DFT results

Experimentally, P4O10 (R3c) has a = 10.31, c = 13.3 Å (metastable rhombohedral, hexagonal axes). According to PBE+D3, hexagonal phosphorus pentoxide has a lattice constant a of 10.172 Å and a lattice constant c of 13.624 Å.
As measured, SrSO4 (Pnma) has a = 8.377, b = 5.35, c = 6.873 Å (diffraction, on the paper's own axes). At the revTPSS level, celestine (strontium sulfate) (Pnma) shows a lattice constant a of 8.407 Å, a lattice constant b of 5.367 Å and a lattice constant c of 6.910 Å.
According to RPBE, MgGa2S4 (C2/c) has an energy of formation of -0.86 eV/atom.
In experiments on Ba3MgTa2O9 (P-3m1), the static permittivity is 25 (ceramic, at 10 GHz). At the r2SCAN0 level, Ba3MgTa2O9 (P-3m1) shows a static permittivity of 25.3.
According to vdW-DF3-opt2, Fe2P-type Pd2Ge has a volume of 15.1 Å³/atom.
At the r2SCAN0 level, pyrite-type rhodium diselenide (Pa-3) shows an energy of formation of -0.60 eV/atom.
When CsBr (Pm-3m) is measured, the band gap is 7.3 eV (CsCl type, mostly low-temperature values). According to PBE, CsCl-type cesium bromide (Pm-3m) has a calculated band gap of 4.25 eV.
When Ca2Mg5Si8O24H2 (C2/m) is measured, the volume is 11.04 Å³/atom (diffraction). According to HSE06+D3, tremolite Ca2Mg5Si8O24H2 has a volume of 10.8 Å³/atom.
According to PBE+D3, perovskite samarium chromite (remark: in its own antiferromagnetic order; 4f moments left out) has a net moment of 0.00 μB/atom.
As measured, BaO (Fm-3m) has a bulk modulus of 72 GPa (adiabatic). According to PBEsol, B1 barium oxide has a bulk modulus of 78 GPa.
Measurements on As2Te3 (C2/m) find a = 14.4 Å (300 K, on the paper's own axes). At the LDA level, α-arsenic telluride shows a lattice constant a of 13.946 Å, a lattice constant b of 4.006 Å, a lattice constant c of 9.667 Å and a cell angle β of 96.41 degrees.
At the PBE0 level, monoclinic MnCoNiLi3O6 (C2) shows a highest phonon at Γ with LO-TO splitting of 717 cm⁻¹.